Task: estimate the HSE06@PBE result for a (100) slab of tetragonal Na$_{2}$CdSnTe$_{4}$ (space group #121) (12.3-Å-thick slab).
Answer: theoretical smallest direct gap 1.382 eV

Task: estimate the PBEsol result for rhombohedral InBP$_{2}$ (space group #160).
Answer: second-order elastic constant C$_{33}$ 243.4 GPa and second-order elastic constant C$_{44}$ 41.66 GPa

Task: estimate the PBE result for a (110) slab of cubic LaOF (space group #216) (6.1-Å-thick slab).
Answer: electron affinity 1.13 eV

Q: What does PBEsol give for orthorhombic Pb$_{2}$HfZrO$_{6}$ (space group #44)?
A: The electron band mass is 0.33 m₀.

Q: What does LDA give for chlorine-site tellurium (site 3 of 3) in monoclinic Na$_{4}$AgCl$_{5}$ (space group #12) (sublattice concentration 1/15)?
A: The total magnetization of the cell is 1 μB and the highest spin moment of any atom is 0.196 μB.

Task: estimate the r2SCAN result for a neutral vacancy on the zinc sublattice (site 2 of 4) in trigonal MgZn$_{2}$O$_{3}$ (space group #156) (supercell of 36 atoms).
Answer: mean outward displacement of first-shell atoms from the defect site 0.287 Å and maximum host-atom displacement Δr$_{max}$ 0.315 Å

Q: What does MACE-MPA-0 (machine-learned potential) give for rhombohedral InAl$_{2}$GaO$_{6}$ (space group #146)?
A: The cell volume per atom is 10.0 A^3/atom.

Task: estimate the MACE-MPA-0 (machine-learned potential) result for ullmannite NiSbS.
Answer: cell volume per atom 17.6 A^3/atom
As measured, it has a volume of 17.41 Å³/atom (diffraction).

Task: estimate the WC result for a (010) slab of orthorhombic WMo$_{3}$ (space group #65) (4.4-Å-thick slab) (remark: doubtful: it includes the strain energy of another functional's geometry).
Answer: surface energy per unit area 3.20 J m⁻²

Q: What does PBEsol give for Al3PAs2 (space group P3m1)?
A: The cell volume per atom is 22.1 A^3/atom.

Task: estimate the PBE+rVV10L result for a sheet of Fe2PBr (space group P4mm) (2 layers) (remark: doubtful).
Answer: work function Φ 5.41 eV

Task: estimate the PBEsol result for a (11$\bar{2}$0) slab of hexagonal NbP (space group #187) (8.3-Å-thick slab) (remark: doubtful: it includes the strain energy of another functional's geometry).
Answer: surface energy per unit area 2.63 J m⁻²

Q: What does PBE give for trigonal Si$_{2}$CGe (space group #156)?
A: The DOS near E$_{F}$ (about ±0.4 eV) is 0.169 states/eV per atom.

Task: estimate the SCAN result for a (100) slab of tetragonal Al$_{5}$P$_{2}$As$_{3}$ (space group #119) (7.9-Å-thick slab).
Answer: IP 5.73 eV

Task: estimate the HSE06 result for a (10$\bar{1}$0)-oriented film of Na$_{3}$Bi (around 9 angstroms thick, outermost sodium swapped out for lithium).
Answer: theoretical smallest direct gap 0.325 eV

Task: estimate the r2SCAN result for a (11$\bar{2}$0) slab of rhombohedral CaMgGe$_{2}$Si$_{2}$ (space group #160) (5.8-Å-thick slab) (remark: doubtful: it includes the strain energy of another functional's geometry).
Answer: surface energy per unit area 0.87 J m⁻²